Relaxed structures from a DFT study of interstitial Pt in ZrO2 (Pca21)

They can include metastable forms and reference structures, such as a clean host or a free molecule. Learned potentials proposed many of the starting structures, and made any amorphous part.

A periodic cell (O64PtZr32, charge -1, atomic moments summing to 0.9 μB), relaxed in r2SCAN with forces of up to 0.20 eV/Å left:
97
Lattice="10.5722 0 0 5.2861 -10.1442 0 5.2861 0 -10.1948" pbc="T T T"
Zr 10.666 -3.849 -10.188
Zr 8.079 -1.202 -10.191
Zr 10.791 -8.972 -10.138
Pt 13.506 -8.393 -10.106
O 14.715 -10.13 -8.95
O 19.919 -9.962 -8.938
O 11.927 -5.262 -8.907
O 17.24 -5.289 -8.924
O 9.314 -4.896 -8.913
O 14.586 -4.855 -8.945
O 6.625 -0.382 -8.857
O 12.031 -0.201 -8.937
O 11.279 -2.912 -8.355
O 8.636 -2.268 -8.378
O 16.511 -8.004 -8.345
O 8.57 -7.237 -8.32
O 5.957 -2.967 -8.338
O 13.903 -2.195 -8.342
O 11.15 -8.038 -8.224
O 13.82 -7.074 -7.85
Zr 18.358 -8.983 -7.661
Zr 5.109 -1.222 -7.651
Zr 12.985 -8.954 -7.593
Zr 10.369 -6.261 -7.63
Zr 15.669 -6.276 -7.622
Zr 7.739 -3.928 -7.644
Zr 13.048 -3.903 -7.624
Zr 10.421 -1.242 -7.634
O 9.157 -9.981 -6.395
O 14.428 -9.983 -6.402
O 6.507 -5.299 -6.35
O 11.794 -5.283 -6.368
O 9.143 -4.905 -6.366
O 11.815 -0.238 -6.405
O 14.469 -4.828 -6.344
O 6.493 -0.206 -6.347
O 7.259 -8.014 -5.836
O 9.875 -7.256 -5.795
O 7.229 -2.914 -5.802
O 12.5 -2.911 -5.819
O 4.595 -2.207 -5.791
O 9.862 -2.212 -5.801
O 12.516 -8.019 -5.674
O 15.234 -7.227 -5.718
Zr 16.014 -9.005 -5.175
Zr 10.723 -8.966 -5.092
Zr 8.079 -6.292 -5.099
Zr 13.437 -6.288 -5.128
Zr 5.446 -3.933 -5.074
Zr 10.738 -3.923 -5.09
Zr 8.08 -1.194 -5.115
Zr 13.398 -1.219 -5.131
O 9.333 -9.987 -3.874
O 14.635 -9.977 -3.854
O 11.973 -0.257 -3.861
O 6.742 -5.297 -3.793
O 12.022 -5.298 -3.838
O 9.353 -4.904 -3.837
O 14.677 -4.94 -3.792
O 6.698 -0.219 -3.825
O 5.972 -8.009 -3.456
O 8.682 -7.311 -3.312
O 6.002 -2.898 -3.278
O 11.275 -2.927 -3.256
O 3.359 -2.229 -3.305
O 8.638 -2.172 -3.266
O 11.271 -8.006 -3.219
O 13.946 -7.277 -3.209
Zr 7.713 -8.99 -2.657
Zr 13.074 -8.991 -2.574
Zr 10.427 -6.274 -2.572
Zr 7.752 -3.857 -2.588
Zr 13.087 -3.937 -2.57
Zr 5.124 -1.186 -2.59
Zr 10.421 -1.194 -2.569
Zr 5.194 -6.392 -2.464
O 9.19 -10.055 -1.381
O 14.47 -9.96 -1.3
O 6.846 -7.569 -1.275
O 11.812 -5.267 -1.293
O 6.455 -5.1 -1.281
O 3.851 -4.913 -1.258
O 9.18 -4.802 -1.333
O 1.235 -0.174 -1.3
O 6.551 -0.241 -1.291
O 4.565 -2.211 -0.763
O 12.54 -7.996 -0.716
O 9.972 -7.151 -0.702
O 1.943 -2.903 -0.726
O 7.247 -2.888 -0.681
O 9.903 -2.172 -0.705
O 4.523 -7.267 -0.607
Zr 10.836 -8.997 -0.003
Zr 13.351 -6.26 -0.003
Zr 8.015 -5.951 -0.045
Zr 10.76 -3.89 -0.022
Zr 8.121 -1.186 -0.025

A periodic cell (O64PtZr32, charge +3, atomic moments summing to 0.9 μB), relaxed in r2SCAN with forces of up to 0.22 eV/Å left:
97
Lattice="10.5722 0 0 5.2861 -10.1442 0 5.2861 0 -10.1948" pbc="T T T"
Zr 10.687 -8.941 -10.17
Zr 13.347 -6.013 -10.184
Zr 13.481 -1.235 -10.168
Zr 16.491 -8.939 -10.098
Pt 13.827 -8.77 -9.931
O 15.055 -10.111 -9.078
O 12.474 -9.993 -9.025
O 20.239 -10.106 -8.881
O 11.985 -5.203 -8.897
O 17.294 -5.212 -8.906
O 9.365 -4.857 -8.915
O 14.659 -4.835 -8.923
O 12.362 -0.043 -8.872
O 6.139 -2.725 -8.558
O 8.689 -7.286 -8.47
O 11.355 -2.815 -8.439
O 8.709 -2.221 -8.396
O 11.291 -7.903 -8.324
O 16.661 -7.893 -8.31
O 13.868 -7.138 -8.32
O 13.987 -2.247 -8.347
Zr 10.388 -6.234 -7.647
Zr 15.72 -6.214 -7.647
Zr 7.784 -3.883 -7.648
Zr 13.049 -3.875 -7.613
Zr 10.474 -1.237 -7.586
Zr 18.465 -8.856 -7.48
Zr 5.128 -1.321 -7.512
Zr 12.985 -8.745 -7.313
O 14.394 -9.992 -6.422
O 11.78 -5.274 -6.352
O 9.126 -4.893 -6.351
O 14.458 -4.876 -6.365
O 11.763 -0.163 -6.358
O 6.452 -0.108 -6.398
O 9.114 -10.038 -6.317
O 6.502 -5.263 -6.35
O 9.728 -7.364 -5.934
O 15.011 -7.346 -5.938
O 12.436 -2.884 -5.856
O 7.107 -2.809 -5.937
O 9.808 -2.227 -5.854
O 4.507 -2.256 -5.787
O 7.156 -7.944 -5.742
O 12.371 -7.891 -5.615
Zr 15.963 -8.965 -5.126
Zr 8.077 -6.245 -5.064
Zr 13.394 -6.193 -5.066
Zr 5.449 -3.917 -5.064
Zr 10.699 -3.906 -5.086
Zr 8.059 -1.199 -5.119
Zr 13.321 -1.235 -5.076
Zr 10.626 -8.978 -5.039
O 9.287 -9.99 -3.818
O 14.6 -9.965 -3.848
O 6.702 -5.257 -3.803
O 11.954 -5.297 -3.81
O 9.345 -4.928 -3.814
O 14.624 -4.903 -3.824
O 6.664 -0.219 -3.847
O 11.932 -0.226 -3.84
O 5.966 -7.967 -3.293
O 8.657 -7.308 -3.286
O 13.942 -7.271 -3.306
O 6.009 -2.89 -3.282
O 11.279 -2.885 -3.309
O 3.356 -2.232 -3.297
O 8.637 -2.206 -3.339
O 11.227 -8.024 -3.19
Zr 7.698 -9.016 -2.67
Zr 13.073 -8.989 -2.615
Zr 10.417 -6.29 -2.563
Zr 7.776 -3.86 -2.557
Zr 13.042 -3.913 -2.599
Zr 5.13 -1.197 -2.557
Zr 10.401 -1.179 -2.557
Zr 5.122 -6.271 -2.541
O 9.005 -10.12 -1.39
O 14.423 -9.94 -1.252
O 11.779 -5.315 -1.262
O 6.517 -5.23 -1.271
O 3.873 -4.869 -1.291
O 9.19 -4.907 -1.293
O 6.565 -0.237 -1.257
O 1.152 -0.132 -1.262
O 12.632 -7.875 -0.833
O 7.197 -7.784 -0.801
O 12.497 -2.945 -0.82
O 4.586 -2.234 -0.777
O 9.878 -2.23 -0.798
O 4.628 -7.224 -0.726
O 7.27 -2.911 -0.717
O 9.828 -7.384 -0.57
Zr 13.424 -6.183 -0.017
Zr 5.464 -3.868 -0.017
Zr 10.755 -3.897 -0.043
Zr 2.829 -1.399 -0.006
